r²SCAN run on ZnMo3S4 (P1) finished: heat of formation = -0.78 eV atom⁻¹
HSE run on Mg3Co(CN)3 (P63/m) finished: calculated Eg (direct) = 1.25 eV
r²SCAN run on Be7SiN6 (Pc) finished: magnetic moment per atom = 0.00 μ_B/atom
r²SCAN run on LiSrN (P4_2/mmc) finished: frequency of the highest optical mode at q = 0 neglecting LO–TO splitting = 608 cm⁻¹, ν (strongest IR line) = 259 cm⁻¹, IR intensity ratio I_max/ΣI = 22 %, IIR of the most intense line = 472 km/mol per formula unit, volume-normalised total infrared band strength = 39.01 km/mol per Å³
r²SCAN run on KLiS (P4/nmm) finished: heat of formation = -1.43 eV atom⁻¹
GGA-PBE run on CaRuRhP2 (P4/nmm) finished: heat of formation = -0.94 eV atom⁻¹
r2SCAN+rVV10 run on PbTe (P-6m2) finished: magnetic moment per atom = 0.00 μ_B/atom
r²SCAN run on LiMg2InS4 (P2/m) finished: V/N = 18.1 Å³ per atom
r²SCAN run on YCd2AuSe4 (P-3m1) finished: mass density = 5.78 g cm⁻³, signed distance to the hull of all other phases (positive above) = 32 meV/atom, cohesive energy per atom = 3.53 eV atom⁻¹
r²SCAN run on K2Te3 (C2/c) finished: magnetic moment per atom = 0.00 μ_B/atom
r2SCAN+rVV10 with independent particles and r2SCAN+rVV10's gap, where absorption reaches 1 per μm run on BiSeBr (Pnma) (remark: by direct transitions alone, 0.40 eV above the indirect gap) finished: optical absorption edge taken at α = 1 μm⁻¹ = 2.07 eV
r2SCAN+rVV10 run on TaPt3 (Pmmn) finished: magnetic moment per atom = 0.00 μ_B/atom
HSE run on Ba3SnO (Imma) finished: calculated Eg = 0.00 eV
r²SCAN run on RbBaLaTi3O9 (Cm) finished: V/N = 12.6 Å³ per atom
HSE run on NaAsS2 (P2_1) finished: calculated Eg (direct) = 2.22 eV [experimental value: NaAsS2 (P21/c): band gap = 2.23 eV]
r2SCAN+rVV10 run on CaInN (Cmcm) finished: ħω_p (largest principal component) = 2.95 eV, difference between the maximum and minimum plasma frequencies = 2.24 eV
r2SCAN+rVV10, averaged at 300 K run on TlYSe2 (R-3m) finished: avg. mh* = 0.29 m_0
r²SCAN run on LiAgCl2 (Pmn21) finished: static dielectric constant = 5.5
GGA-PBEsol run on ScVIr5P2 (P4/mmm) finished: heat of formation = -0.74 eV atom⁻¹
HSE run on Mg4Nb2O9 (P-3c1) finished: electronic contribution to the dielectric constant = 3.63, lowest zone-centre optical mode frequency = 89 cm⁻¹, highest phonon frequency at Γ with the non-analytical term correction = 825 cm⁻¹
DD-r2SCANH with spin-orbit coupling run on Cs2Nb3TcO12 (R3m) finished: DD-r2SCANH minimum direct gap minus fundamental gap = 0.00 eV
r²SCAN run on Gd2Co3B6 (Cmmm) finished: heat of formation = -0.47 eV atom⁻¹
GGA-PBEsol run on ZrSiPo (P4/nmm) finished: temperature coefficient of the phonon-limited resistivity at 300 K = 0.39 % per K
r²SCAN run on LaPd2P2 (I4/mmm) finished: ρ(300 K) = 28.9 micro-ohm cm
r2SCAN+rVV10 run on InPS4 (I-4) finished: hydrostatic piezoelectric strain constant = 0.0 pC/N, largest shear piezoelectric strain constant = 21.5 pC/N, max. thickness-shear k² = 2.7 %
DD-r2SCANH with spin-orbit coupling run on YAuO2 (R-3m) finished: calculated Eg = 3.94 eV
anisotropic Eliashberg theory in PBEsol run on Ta2ReB2 (P4/mbm) finished: anisotropic Eliashberg Tc = 0.7 K
r²SCAN run on Hg6In4Ga (P4/mmm) finished: heat of formation = 0.04 eV atom⁻¹
r2SCAN+rVV10 run on K11Na10Cl21 (C2/m) finished: V/N = 26.4 Å³ per atom
r²SCAN run on Lu2PtHg (Fm-3m) finished: magnetic moment per atom = 0.00 μ_B/atom
r²SCAN run on SrLaO2 (P4/nmm) finished: mass density = 6.28 g cm⁻³, signed distance to the hull of all other phases (positive above) = 44 meV/atom, cohesive energy per atom = 5.85 eV atom⁻¹, Fermi-level density of states = 0.19 per eV per atom
r²SCAN run on Ag7Sn (Fm-3m) finished: mass density = 10.09 g cm⁻³, signed distance to the hull of all other phases (positive above) = 12 meV/atom, cohesive energy per atom = 2.91 eV atom⁻¹, Fermi-level density of states = 0.21 per eV per atom